At the DFT-PBEsol level, a (110) slab of LiI (~11 Å thick, outermost I replaced by H) shows an EA of 1.34 eV.
According to DFT-PBEsol, the (010) surface of Al3As2Sb (space group Imm2) (12.4 Å film) has an EA of 4.38 eV.
At the RPBE level, the (110) BSb surface (space group F4̄3m) (slab thickness = 9.2 Å) shows an EA of 4.25 eV.
According to DFT-PBEsol, the (0001) surface of GaAlO3 (space group R-3) (8.8 Å film) has an EA of 2.96 eV.
According to PBE+D3(BJ), an atomically thin sheet of GaInSe₂ (space group R3m) (layer count 3) (remark: doubtful) has an EA of 4.85 eV.
At the PBEsol+D3(BJ) level, an atomically thin sheet of As₂S₃ (space group P1̄) (1L) shows an EA of 3.24 eV.
At the PBE+D3(BJ) level, a sheet of ZrSnS4 (space group P2/m) (3 layers) shows an EA of 6.37 eV.
According to DFT (LDA), the (111) antifluorite K₂S surface (slab thickness = 16.6 Å) has an EA of 1.31 eV.
At the DFT-PBE level, a sheet of Hf2S2TeSe shows an EA of 5.15 eV.
At the DFT (LDA) level, the (111) surface of antifluorite Mg2Sn (space group Fm-3m) (11.8 Å film) shows an EA of 3.54 eV.
At the PW91 level, the (100) RuHfSr₂O₆ surface (space group I4/m) (slab thickness = 5.6 Å) shows an EA of 3.68 eV.
According to PBE+D3(BJ), the (11-20) surface of hexagonal La2O2S (space group P-3m1) (8.0 Å film) has an EA of 1.63 eV.
At the DFT (LDA) level, an atomically thin sheet of 1T-PtSe₂ (space group P3̄m1) (layer count 2) shows an EA of 4.89 eV.
At the DFT-PBEsol level, the (001) orthorhombic BaCl₂ surface (space group Pnma) (slab thickness = 9.4 Å) shows an EA of 1.57 eV.
Experimentally, the (10-10) surface of GaN (P63mc) has an electron affinity of 4.06 eV ((10-10) face, scanning tunnelling spectroscopy in vacuum). According to HSE06@PBE, the (101̄0) α-GaN surface (slab thickness = 5.6 Å) has an EA of 3.63 eV.
According to DFT-PBEsol, the (11-20) surface of SrZrO2 (space group R3m) (5.5 Å film) has an EA of 2.66 eV.
According to DFT-PBE, a (100) slab of Al₂O₃ (~12 Å thick, outermost Al replaced by In) has an EA of 3.49 eV.
According to HSE06@PBE, a (110) slab of HgTe (roughly 14 angstroms thick) has an EA of 4.56 eV.
According to PBE+D3(BJ), an atomically thin sheet of InTe (space group R3m) (layer count 2) has an EA of 4.02 eV.
Experimentally, SiO2 (amorphous) has an electron affinity of 0.9 eV (298 K). At the HSE06@PBE level, the (0001) α-quartz SiO₂ surface (slab thickness = 7.4 Å) shows an EA of 4.53 eV.
At the HSE06@PBE level, an atomically thin sheet of Ag₂ReCl₆ (space group R3̄) (1L) shows an EA of 4.78 eV.
Measurements on Sb2Se3 (Pnma) find an electron affinity of 4.15 eV. According to r2SCAN+rVV10, a sheet of rhombohedral Sb2Se3 (space group R-3m) (2 layers) has an EA of 4.88 eV.
When NaBr (Fm-3m) is measured, the electron affinity is 0.4 eV (experimental parameter quoted from the review by Poole et al.). At the DFT (r2SCAN) level, the (001) B1 NaBr surface (slab thickness = 11.9 Å) shows an EA of 1.57 eV.
According to DFT-PBEsol, the (001) LuScO₃ surface (space group C2/m) (slab thickness = 17.6 Å) has an EA of 2.37 eV.